Formula  Space group  Functional  Remark  Result  observed
NbSe2  P63mc  r²SCAN, with independent particles  -  extinction coefficient κ of the film at a wavelength of 365 nm 1.15; n (film, λ = 365 nm) 3.33  -
SmRuGe  P4/nmm  phonons alone in r²SCAN, at 300 K  -  r2SCAN electron mean free path at room temperature 3.1 nm  -
GaV3O8  Cm, no. 8  r²SCAN+U  the magnetic order is undecided  highest magnetic moment on any atom 0.86 Bohr magnetons; magnetization 0.17 T; E(lowest non-FM order) − E(FM) 1 meV per magnetic atom  -
FeGe3  P-1  r2SCAN  -  bulk modulus B0 79 GPa  -
stannite CZTS(112) surface  -  r2SCAN  may be polar  surface formation energy 0.5 J/m²  -
Hf2NbIn  Fm-3m, no. 225  r2SCAN  -  bulk modulus B0 129 GPa  -
KAlTe2  I4/mcm, no. 140  derived from AMSET without the carriers' screening of phonons (r²SCAN's bands fitted to HSE06's, with spin-orbit coupling), and from the phonons' Boltzmann equation (r²SCAN+rVV10)  -  peak p-type ZT at 600 K with the lattice thermal conductivity scaled from 300 K 0.44  -
MgZnTe2  Pmn21  r²SCAN+rVV10  -  theoretical density 4.67 g/cc; ΔE vs. competing phases 15 meV atom⁻¹; cohesive energy 2.89 eV per atom  -
Sr2PtAs2  C2/m, no. 12  r2SCAN  -  average volume per atom 26 Å3/atom  -
RbIn5S8  C2/m, no. 12  HSE06  -  computed minimum direct band gap 2.53 eV  -
calcite-type indium borate  -  r²SCAN+rVV10  -  bulk modulus B0 179 GPa  bulk modulus = 158 GPa (synchrotron powder XRD in a diamond anvil cell at room temperature)
MnPt  P4/mmm  r²SCAN+DMFT at 600 K with a fixed double counting, paramagnetic, from the conductivity under 0.5 eV  -  ħω_p (DMFT, σ(ω) integrated from 0 to 0.5 eV) 4.23 eV  -
GdPd2O4  I41/a  r2SCAN  -  average volume per atom 12 Å3/atom  -
3R-calcium digermanide  -  rev-vdW-DF2  -  formation energy -0.5 eV per atom  -
SrSn3Se4  Pm, no. 6  AMSET (on HSE06's bands)  -  electron mobility (μe) in the PD 106.4 cm²/Vs; hole drift mobility in the photodiode 88.1 cm²/Vs  -
Ba5Ga6O14  P21/c, no. 14  r2SCAN  -  average volume per atom 16 Å3/atom  -
ordered Mg0.25Hg0.25Cd0.5S  I-42m, no. 121  perturbation theory (r²SCAN)  -  high-frequency dielectric constant used as input to AMSET 5.5  -
ordered Cs0.5Na0.5Cd  R3m, no. 160  vdW-DF3-opt2  -  formation energy -0.1 eV per atom  -
In2TeS2  I41md, no. 109  Boltzmann equation in r²SCAN+rVV10  -  off-diagonal fraction κOD/κL at room temperature (BTE, r2SCAN) 4.69 %; ratio of κL in the most conductive direction to that in the least conductive at room temperature (Boltzmann transport, r²SCAN) 1.04; smallest principal value of the lattice thermal conductivity tensor at room temperature from the Boltzmann transport equation with r²SCAN 1.73 W/m-K; mean relative phonon linewidth at room temperature (BTE, r2SCAN) 1.87 %; average lattice thermal conductivity at room temperature from the Boltzmann transport equation with r2SCAN 1.75 W/m-K  -
SrThN2  R-3m, no. 166  r²SCAN with the gap of HSE06, with independent particles  -  extinction coefficient κ of the film at a wavelength of 193 nm 1.33; n (film, λ = 193 nm) 2.40  -
mullite-type Bi2Fe2Ga2O9  -  r²SCAN+U  -  formation energy -1.8 eV per atom  -
Zn(N3)2 (zinc azide)  C2, no. 5  G0W0 with spin-orbit coupling  -  computed band gap Eg 7.1 eV  -
TiTa2Mo  F-43m, no. 216  r2SCAN  -  average volume per atom 17 Å3/atom  -
cubic spinel cadmium indate  -  r2SCAN  -  theoretical density 6.93 g/cc; ΔE vs. competing phases -17 meV atom⁻¹; cohesive energy 4.14 eV per atom  density = 6.92 g/cm³ (spinel, powder)